With r2SCAN, we obtain for a (100) slab of iridium monoboride (IrB) (space group P4/nmm, No. 129) (12.8 Å thin film) an average nearest-neighbor distance of 2.038 angstrom, a geometric slab thickness excluding atomic radii of 11.34 angstrom and a closest atom–atom distance of 1.947 angstrom. Calculations on Hg2SiGeS2 (space group Pc) with MS-B86bl (remark: doubtful: the gap is so narrow that the bands may be inverted) yield a CBM effective mass of 0.33 m₀. With r2SCAN, we obtain for an AgIrGe₂(100) slab (space group Pmn2₁, No. 31) (3.7 Å thin film) a density of electronic states g(E) within roughly 0.2 eV on either side of the Fermi level of 0.601 states/eV per atom. Calculations on a Ni₃PtCo₄(112̄0) slab (space group R3m, No. 160) (6.3 Å thin film) with PBEsol yield a net magnetic moment μ of 1.19 μ_B/atom. With HISS, we obtain for a freestanding sheet of ScSiSe₃ an ionization energy of 7.16 eV. With HSE06, we obtain for Cu_{Ni} (next to 4 Fe, 4 Ni and 4 Pt) in Ni₅Pt₂Fe₂Mn (space group P4/mmm, No. 123) (with 20% copper) (remark: doubtful: it relaxed to a cell whose proportions differ from the given one's by over 8%) a density of electronic states g(E) within roughly 0.4 eV on either side of the Fermi level of 0.397 states/eV per atom, a spin polarisation near the Fermi level of -42.85 %, a total magnetic moment per cell of 14.47 Bohr magnetons and a maximum local spin moment of 4.069 Bohr magnetons. With vdW-DF3-opt1, we obtain for a (111) slab of selenium (Se) (space group Pm3̄m, No. 221) (16.1 Å thin film) (remark: doubtful) a density of electronic states g(E) within roughly 0.2 eV on either side of the Fermi level of 0.577 states/eV per atom. With HSE06, we obtain for an Ir₃Sc₄(0001) slab (space group R3̄m, No. 166) (7.3 Å thin film) (remark: doubtful: it includes the strain energy of another functional's geometry) a surface energy γ of 1.14 J m⁻². Calculations on a Nb₂S(100) slab (space group C2/m, No. 12) (20.4 Å thin film) with HSE06 yield a computed bandgap energy of 0.00 eV. With LDA, we obtain for Ga₂Ti₄CN (space group P3̄m1, No. 164) a density of electronic states g(E) within roughly 0.4 eV on either side of the Fermi level of 0.407 states/eV per atom. With r2SCAN, we obtain for a Zn₂CoMn(100) slab (space group I4/mmm, No. 139) (3.6 Å thin film) an average nearest-neighbor distance of 2.545 angstrom, a geometric slab thickness excluding atomic radii of 2.159 angstrom and a closest atom–atom distance of 2.527 angstrom. When SnHgCu2Se4 (I-42m) is measured, the band gap is 0.17 eV (stannite, 300 K, direct). With HISS, we obtain for stannite-type SnHgCu₂Se₄ a computed largest spacing between adjacent energy levels near the Fermi level of 0.656 eV and a computed energy gap between occupied and unoccupied states of 0.656 eV. Calculations on CoIrGeO₆ (space group P3̄1m, No. 162) with r2SCAN yield a ΔEf of -1.13 eV atom⁻¹. In experiments on MnS (α, Fm-3m), the ordered moment is 5 μB (for Mn, low temperature, neutron diffraction). Calculations on manganese sulfide (MnS) (space group I4̄m2, No. 119) with PBEsol yield a maximum local spin moment of 3.783 Bohr magnetons. Calculations on a PtTa(110) slab (space group P4/nmm, No. 129) (14.2 Å thin film) with EAM (force field) yield a surface energy γ of 1.98 J m⁻². With PBEsol, we obtain for the (110) surface of Cs2InCrI6 (space group Fm-3m) (16.6 Å film) (remark: not the ground state) a maximum local spin moment of 3.107 Bohr magnetons. With optB88-vdW, we obtain for Ta8Rh2GaSn (space group P422) (remark: doubtful: it includes the strain energy of another functional's geometry) a ΔEf of -0.09 eV atom⁻¹. Calculations on Sc_{Ga}[0] in Ga₂Sc₆O (space group Fm3̄m, No. 225) (36-atom simulation cell, with respect to the elemental phases) with AM05 (remark: doubtful: it includes the strain energy of another functional's geometry) yield an E_f of 2.01 eV. Calculations on CrHgF₆ (space group R3̄, No. 148) with HSE06 (remark: doubtful) yield a computed largest spacing between adjacent energy levels near the Fermi level of 2.954 eV. Calculations on a BiIn₂Ti₅(100) slab (space group I4/mmm, No. 139) (4.2 Å thin film) with PET-OMat-S (machine-learned potential) yield a surface energy γ of 1.09 J m⁻². Calculations on the (010) surface of BaMgF4 (space group Cmc21) (14.6 Å film) with BEEF-vdW yield an ionization energy of 8.23 eV. With rSCAN, we obtain for AlSc₆N₇ (space group Immm, No. 71) a computed largest spacing between adjacent energy levels near the Fermi level of 0.515 eV and a computed energy gap between occupied and unoccupied states of 0.515 eV. Calculations on Pt_{Ni} in Ni₂Mo (space group P6/mmm, No. 191) (1 out of 24) with HSE06 yield a density of electronic states g(E) within roughly 0.4 eV on either side of the Fermi level of 0.622 states/eV per atom. With vdW-DF2, we obtain for Zn substituting for Mn in MoMnCo2 (space group P4/mmm) (1 in 8) a density of electronic states g(E) within roughly 0.4 eV on either side of the Fermi level of 0.911 states/eV per atom, a spin polarisation near the Fermi level of -5.17 %, a total magnetic moment per cell of 5.665 Bohr magnetons and a maximum local spin moment of 1.117 Bohr magnetons. With r2SCAN, we obtain for GaCaLiF₆ (space group P312, No. 149) a ΔEf of -3.44 eV atom⁻¹. With HISS, we obtain for Mn_{W}[0] in manganese tungstate (MnWO₄) (space group P1̄, No. 2) (36-atom simulation cell) a total magnetic moment per cell of 3 Bohr magnetons and a maximum local spin moment of 4.472 Bohr magnetons. With BEEF-vdW, we obtain for V_{B}[0] in ZnIr₅Mg₂B₂ (space group P4/mbm, No. 127) (40-atom simulation cell, with respect to the elemental phases) (remark: doubtful: it includes the strain energy of another functional's geometry) an E_f of 1.93 eV. Experimentally, undoped Pb3O4 (P42/mbc) has a band gap of 2.1 eV (powder, optical). Calculations on Hf_{Pb} (site 1 of 2) in red lead (Pb₃O₄) (space group Pbam, No. 55) (1 out of 12) with HISS yield a computed largest spacing between adjacent energy levels near the Fermi level of 2.315 eV and a computed energy gap between occupied and unoccupied states of 2.315 eV. With HSE06+D3(BJ), we obtain for a freestanding sheet of Ta₂NiS₆ (space group C2/m, No. 12) (layer count 1) (remark: doubtful: it includes the strain energy of another functional's geometry) a ΔEf of -0.96 eV atom⁻¹. With rev-vdW-DF2, we obtain for Nb₄TeS₇ (space group P3m1, No. 156) a volume of 20.1 Å³ per atom. With HSE06, we obtain for a (010) slab of lithium metaplumbate (Li₂PbO₃) (≈14 Å thick, Pb → Cr substitution at the outermost Pb sites) (remark: doubtful: this k-mesh is coarse for a metal) an ionization energy of 6.99 eV. Calculations on a (010) film of Ag5Sn (about 9 Å thick ({110} on the underlying cubic axes)) with HSE06 (remark: doubtful) yield a work function Φ of 3.79 eV.